When spinel cadmium thioaluminate (Fd-3m) is calculated with r²SCANh, the ΔE_f is -1.17 eV/atom.
We ran r²SCAN+rVV10 on CsFePdF6 (Imma) and found that its magnetic moment is 0.33 μB per atom.
We ran GGA-PBE on rubidium orthovanadate (Cmc2_1) (no spin) and found that its D_calc is 3.59 g/cm^3 and its cohesive energy (E_coh) is 4.66 eV/atom.
We ran r²SCAN on lutetium oxyselenide (P6_3/mmc) and found that its ΔE_f is -3.35 eV/atom.
When BaYCuMnO5 (P4/nmm) is calculated with HSE, the magnetic moment is 0.00 μB per atom.
When KAg2MoF6 (R-3) is calculated with r²SCAN+U, the volume per atom is 16.4 Å³ per atom.
When KCuMnF7 (Imma) is calculated with r²SCAN+U, the ΔE_f is -2.49 eV/atom.
When Cs2MnPdF6 (Fm-3m) is calculated with r²SCAN+rVV10, the maximum local magnetic moment is 3.96 Bohr magnetons, the saturation magnetic polarisation J_s is 0.22 T and the energy change from FM to the most stable non-FM ordering is 70 meV per magnetic atom.
We ran HSE on K3AuSe2 (R-3c) and found that its calculated bandgap is 3.14 eV.
When TcCl2F2 (I-42m) is calculated with r²SCAN, the D_calc is 3.55 g/cm^3 and the cohesive energy (E_coh) is 3.78 eV/atom.
When TlLaMg2O5 (Cmcm) is calculated with r²SCAN, the volume per atom is 12.6 Å³ per atom.
When Ba7Mn16P16 (C2/m) is calculated with r²SCAN, the maximum local magnetic moment is 3.65 Bohr magnetons, the saturation magnetic polarisation J_s is 0.00 T and the absolute value of the spin polarization at E_F is 0.0 %.
When Rb2CrF6 (P6_3mc) is calculated with r²SCAN+rVV10, the B_0 is 30 GPa.
We ran r²SCAN on Ba2Cu2O5 (Pbam) and found that its ΔE_f is -1.68 eV/atom.
When Cs2CuBeF6 (P-1) is calculated with r²SCAN (remark: the magnetic order is undecided), the magnetic moment is 0.10 μB per atom.
When thorium nitride fluoride (Pmmn) is calculated with HSE, the calculated bandgap is 2.88 eV. In experiments on ThNF (R-3m), the band gap is 3.0 eV (approximate experimental value).
When BaCuP (P6_3/mmc) is calculated with r²SCAN+rVV10, the ΔE_f is -0.90 eV/atom.
We ran r²SCAN on KTa(PO4)2 (P-3) and found that its modulus of elasticity in shear is 22 GPa and its Young's modulus E is 48 GPa.
When ThV2O7 (P6_3/mmc) is calculated with PBEsol, on the structure from r²SCAN+U, the electronic dielectric constant calculated with PBEsol is 3.33.
When Al2Ti3S6Br6 (P-31m) is calculated with HSE, the calculated bandgap is 1.15 eV.
When TmAgTe2 (R3m) is calculated with r²SCAN+rVV10 (remark: 4f moments left out), the magnetic moment is 0.00 μB per atom.
When double perovskite La2CoIrO6 is calculated with r²SCAN+U, the modulus of elasticity in shear is 43 GPa and the Young's modulus E is 120 GPa.
When NbVOF5 (P1) is calculated with r²SCAN+U (remark: the magnetic order is undecided), the magnetic moment is 0.38 μB per atom.
We ran r²SCAN on ferroelectric LiTaO3 (R3c) and found that its calculated bandgap is 4.36 eV. Measurements on LiTaO3 (R3c) find a band gap of 4.7 eV.
We ran r²SCAN+U on CoGa2F9 (C2/m) and found that its maximum local magnetic moment is 3.19 Bohr magnetons, its saturation magnetic polarisation J_s is 0.00 T and its energy change from FM to the most stable non-FM ordering is -8 meV per magnetic atom.
We ran r²SCAN+U on alumina (C2/m) and found that its D_calc is 3.71 g/cm^3. When it is measured, the density is 3.56 g/cm³ (θ, monoclinic).
When SnPO3F (Cc) is calculated with HSE, the calculated bandgap is 4.54 eV.
When chromium dioxide (R-3m) is calculated with r²SCAN+U, the volume per atom is 10.9 Å³ per atom. In the lab, CrO2 (P42/mnm) shows a volume of 9.50 Å³/atom (diffraction).
We ran r²SCAN on ZrOsGe (P-62m) and found that its D_calc is 11.80 g/cm^3, its E_hull (compound itself excluded from the hull) is 21 meV per atom, its cohesive energy (E_coh) is 6.58 eV/atom and its density of states at the Fermi level is 0.44 per eV per atom.
We ran r²SCAN on Ru2ReGa (Fm-3m) and found that its magnetic moment is 0.00 μB per atom.
When Na2Bi2Al2O7 (P-3) is calculated with r²SCAN, on the structure from r²SCAN, the ε_∞ (r2SCAN) is 3.35.
When KCoO2 (C2/c) is calculated with r²SCAN+U, the ΔE_f is -1.30 eV/atom.